Computed values

Cd3ZnSSe3 (space group P3m1); HSE06 hybrid DFT; computed E_g (direct) 1.629 eV
NaBeAs (space group P63/mmc), +1% biaxial strain in the (10-10) plane; MVS; computed E_g (direct) 2.425 eV
RbYS2 (space group R-3m), +1.2% shear strain between [11-20] and [0001]; HSE06@PBE; computed E_g (direct) 4.086 eV
B1 yttrium(III) nitride, +2% uniaxial strain along [001], other dimensions held; DFT-LDA (remark: doubtful: the gap is so narrow that the bands may be crossed or inverted); computed E_g (direct) 0.483 eV [experimental value: unstrained YN (Fm-3m): smallest direct gap 1.45 eV (powder, optical absorption edge)]
Al2SnSe (space group I-42d), at 4 GPa; DD-RSH-CAM; computed E_g (direct) 1.719 eV
zinc aluminate spinel, +1% uniaxial strain along [110]; DD-r²SCANH; computed E_g (direct) 7.433 eV
C26H16O2 (space group P21/c); SCC-DFTB+LJ (tight binding); computed E_g (direct) 2.492 eV
CuBSSe (space group Cc); HSE06 hybrid DFT; computed E_g (direct) 2.393 eV; directionally averaged hole effective mass (harmonic mean) 0.385 mₑ
SnGeO4 (space group Cmmm), +1.2% biaxial strain in the (100) plane; sX-LDA; computed E_g (direct) 2.604 eV
Sr2Si3O8 (space group C2/m); ωB97X; computed E_g (direct) 10.81 eV; optical transition energy (median) 19.88 eV
CdAl4As2P2S (space group Pm); HSEsol; computed E_g (direct) 2.237 eV
orthorhombic AgCNS (space group Pnnm), +2% biaxial strain in the (001) plane; TM; computed E_g (direct) 2.315 eV
Bi3S3O2 (space group I4/mmm); HSE06+D3(BJ); computed E_g (direct) 0.882 eV
MgZrF6 (space group P4/mmm), +2.4% biaxial strain in the (001) plane, other dimensions held; PBE0; computed E_g (direct) 3.047 eV; E(ε) − E(0) 14.20 meV atom⁻¹; ⟨σ_∥⟩ (tension positive) 5.276 GPa
ZrHf2SeS5 (space group Cm); rev-vdW-DF2; computed E_g (direct) 1.376 eV
C4H6O2Se2 (space group P-1); HSE06+D3(BJ); computed E_g (direct) 2.870 eV
BaSrHfS4 (space group Cmmm), -0.5% biaxial strain in the (001) plane; vdW-DF3-opt2; computed E_g (direct) 0.676 eV
Ge6Se5Te (space group C2/m), +3% uniaxial strain along [100]; r2SCAN meta-GGA (remark: doubtful: the gap is so narrow that the bands may be crossed or inverted); computed E_g (direct) 0.141 eV
C8H9NO (space group P-1); HISS; computed E_g (direct) 5.002 eV
C4H6N4O3Te2 (space group P-1); rVV10; computed E_g (direct) 2.329 eV
HgP2 (space group P63/mmc), +3% biaxial strain in the (0001) plane; r²SCAN+rVV10; computed E_g (direct) 0.862 eV
Ag2HfSeO6 (space group R3), on the lattice of Ag2HfTeO6; GGA-PBEsol (remark: doubtful: the gap is so narrow that the bands may be crossed or inverted); computed E_g (direct) 0.127 eV
CaMoS4 (space group I41/a); LC-ωPBE; computed E_g (direct) 6.030 eV
BaPb2Te3 (space group P-3m1), +1% biaxial strain in the (0001) plane, other dimensions held; GW (G0W0 from HSE06); computed E_g (direct) 1.967 eV; optical transition energy (median) 3.566 eV
rocksaline MgMoN2; AM05; computed E_g (direct) 1.659 eV
C2H5N11O2 (space group P-1), at 1.5 GPa; M05-2X; computed E_g (direct) 6.196 eV
Sr2AsI (space group R-3m); WC; computed E_g (direct) 1.609 eV
platinum disulphide (PtS2) (space group R-3m), at 6 GPa; HSE06+D3; computed E_g (direct) 1.912 eV
Cs2PdHg2Cl8 (space group C2/m), on the lattice of Rb2PdHg2Cl8; GGA-PBEsol; computed E_g (direct) 1.843 eV
In2GaAlN4 (space group Amm2), -0.5% uniaxial strain along [100]; HSE06 hybrid DFT; computed E_g (direct) 1.870 eV; optical transition energy (median) 8.093 eV; E(ε) − E(0) 0.257 meV atom⁻¹; uniaxial tensile stress (negative in compression) -1.131 GPa
BaSr2CaTe4 (space group P2/m); HSE06 hybrid DFT; computed E_g (direct) 2.258 eV; directionally averaged hole effective mass (harmonic mean) 0.345 mₑ
Cd2PbO4 (space group Pbam); r²SCAN+rVV10; computed E_g (direct) 0.295 eV